First-principles data

Calculations on an isolated sheet of 3R-WS2 (R3m) (1-layer) with HSE06 yield an electron affinity χ of 3.6 eV.

Calculations on the (110) surface of chalcopyrite CuGaSe2 (I-42d) (7.9 Å film) with PBE yield an electron affinity χ of 4.0 eV. In experiments on CuGaSe2 (I-42d), the electron affinity is 4 eV.

With LDA, we obtain for the Al2PSb (010) surface (Cm) (6.2 Å slab) an electron affinity χ of 5.1 eV.

With WC, we obtain for the ZrHfO4 (010) surface (Cmmm) (10.4 Å slab) an electron affinity χ of 4.1 eV.

With HSE06, we obtain for In substituting for Mn in a sheet of MnNiCl4 (16.7% In) an electron affinity χ of 4.2 eV.

Calculations on the wurtzite SiGe (10-10) surface (P6_3mc) (H-terminated 6.8 Å slab) with HSE06@PBE yield an electron affinity χ of 3.2 eV.

With LDA, we obtain for a sheet of α-GeSe (Pnma) (3 layers) an electron affinity χ of 3.9 eV. Experimentally, GeSe (Pnma) has an electron affinity of 4.27 eV (ionisation energy less the band gap).

Calculations on an isolated sheet of WSSe (C2/m) (1-layer) with HSE06@PBE yield an electron affinity χ of 3.3 eV.

Calculations on the (10-10) surface of LiI (P63mc) (7.9 Å film) with TPSS yield an electron affinity χ of 1.9 eV. Experiment gives LiI (Fm-3m) an electron affinity of 1.4 eV.

With r2SCAN, we obtain for the InBr (010) surface (Cmcm) (6.0 Å slab) an electron affinity χ of 2.5 eV.

With PBEsol, we obtain for the β-Si3N4 (0001) surface (5.8 Å slab) an electron affinity χ of 3.9 eV. In experiments on Si3N4 (amorphous), the electron affinity is 2.1 eV.

Calculations on the SnHfO4 (100) surface (P-42_1m) (7.3 Å slab) with PBEsol yield an electron affinity χ of 5.6 eV.

With PBE, we obtain for the (11-20) surface of GaAl4As5 (R3m) (6.1 Å film) an electron affinity χ of 5.0 eV.

With PBE, we obtain for the Sn2NiPtZr2 (11-20) surface (R3m) (4.4 Å slab) an electron affinity χ of 3.9 eV.

With PBE+D3, we obtain for an isolated sheet of monoclinic InSe (1-layer) an electron affinity χ of 3.7 eV. In the lab, InSe (layered, R3m) shows an electron affinity of 4.45 eV (few layers).

Calculations on the YAlO3 (11-20) surface (P3m1) (9.9 Å slab) with PBEsol yield an electron affinity χ of 2.6 eV.

Calculations on an isolated sheet of BiSbTeSe2 with PBEsol (remark: doubtful) yield an electron affinity χ of 5.1 eV.

Calculations on the 2H-SiC (10-10) surface (P6_3mc) (H-terminated 5.4 Å slab) with r2SCAN yield an electron affinity χ of 1.4 eV.

Calculations on the (100) surface of In2TeS (Pmn21) (4.3 Å film) with PBE yield an electron affinity χ of 4.4 eV.

With PBE, we obtain for the monoclinic AlGaO3 (001) surface (C2/m) (16.7 Å slab) an electron affinity χ of 4.7 eV.

Calculations on the Al2InP3 (100) surface (I-4m2) (4.0 Å slab) with optB88-vdW yield an electron affinity χ of 4.0 eV.

With LDA, we obtain for an isolated sheet of β-GaS (1-layer) an electron affinity χ of 4.0 eV.

With optB88-vdW, we obtain for the (100) surface of In5P4Sb (I-4m2) (6.4 Å film) an electron affinity χ of 4.7 eV.

With HSE06@PBE, we obtain for the HgCd2S2Se (11-20) surface (P3m1) (4.3 Å slab) an electron affinity χ of 3.9 eV.